Calculated properties

Within r2SCAN+rVV10, tetragonal BaCoS₂ is found to have a volume of 22 Å³/atom. Measurements on it find a volume of 23.32 Å³/atom (diffraction).
ScMnGe in P-62m was studied in PBE, where its highest magnetic moment on any atom equals 2.31 μ_B, its magnetization equals 0.51 T, its abs((N_↑ − N_↓)/(N_↑ + N_↓)) at E_F equals 40 % and its FM stabilisation energy against the most favourable competing order equals 6.4 meV per magnetic atom.
Within PBE, RbAuO2 in Cmcm is found to have a volume of 23 Å³/atom. In the lab, it shows a volume of 20.89 Å³/atom (diffraction).
cubic Mg₃MnN in Pm3̄m was studied in r²SCAN, where its mass density equals 2.96 g/cm³, its formation energy ΔE_cp relative to the most competing phases equals 284 meV/atom, its crystal binding energy relative to isolated atoms equals 2.81 eV/atom and its DOS(E_F) equals 0.21 per eV per atom.
tetragonal GdZrSb in I4/mmm was studied in r²SCAN, where its net magnetic moment μ equals 0.0 μ_B/atom.
Within a fit to the RPA's screening (on r2SCAN's bands), monoclinic NaGeB₃ in Pm is found to have an inverse screening length of 1.28 Å⁻¹.
orthorhombic Mn₄SnBi₃ in Pmm2 was studied in r²SCAN, where its ΔH_f equals 0.0 eV/atom.
triclinic BaAl₂GeS₆ in P1 was studied in r2SCANh, where its net magnetic moment μ equals 0.0 μ_B/atom.
Within r2SCAN+rVV10, orthorhombic K₂AuBi in Cmcm is found to have a ΔH_f of -0.5 eV/atom.
Within PBE, tetragonal LiSr₂IrO₆ in I4/m is found to have a volume of 12 Å³/atom.
monoclinic magnesium tetraphosphide (MgP₄) in C2/c was studied in r²SCAN, where its mass density equals 2.50 g/cm³, its formation energy ΔE_cp relative to the most competing phases equals -109 meV/atom and its crystal binding energy relative to isolated atoms equals 3.45 eV/atom. Experimentally, MgP4 (CdP4 type, P21/c) has a density of 2.56 g/cm³ (powder, directly measured density).
rhombohedral CsCrO₂ in R3̄m was studied in r2SCAN+U, where its volume equals 15 Å³/atom.
Within PBE, Fe9Si in Cmmm is found to have a ΔH_f of -0.1 eV/atom.
Within PBE, Na4B2O3Te2 in P321 is found to have a volume of 20 Å³/atom.
Within r²SCAN, cubic SrRu₄Sb₁₂ in Im3̄ is found to have a calculated energy gap of 0.0 eV. Experimentally, it has a band gap of 0 eV (filled skutterudite, a metal, no gap).
Within HSE06 with spin-orbit coupling, cubic LiPbH₃ in Pm3̄m is found to have a HSE06 band gap reduction due to spin-orbit coupling of 0.09 eV.
orthorhombic CoFe₂SiN₄ in Pmn2₁ was studied in r²SCAN, where its net magnetic moment μ equals 0.0 μ_B/atom.
orthorhombic HfZrI₄ in Pmn2₁ was studied in HSE06, where its calculated minimum direct band gap equals 0.84 eV.
Within r2SCAN+rVV10, HgTlAs in Pnma is found to have a K_0 of 50 GPa.
Li2RaZn2O4 in C2/m was studied in PBEsol, where its mass density equals 6.56 g/cm³.
Within HSE06, monoclinic IrIBr₂ in C2/m is found to have a calculated energy gap of 2.3 eV.
Within PBE, trigonal BaGd₂O₂F₄ in P3̄m1 is found to have a calculated energy gap of 3.3 eV.
Within r²SCAN, CsMn3S4 in P2 is found to have a highest magnetic moment on any atom of 3.75 μ_B, a magnetization of 0.20 T and an abs((N_↑ − N_↓)/(N_↑ + N_↓)) at E_F of 100 %.
tetragonal AcPuSn in I4/mmm was studied in PBE, where its ΔH_f equals -0.5 eV/atom.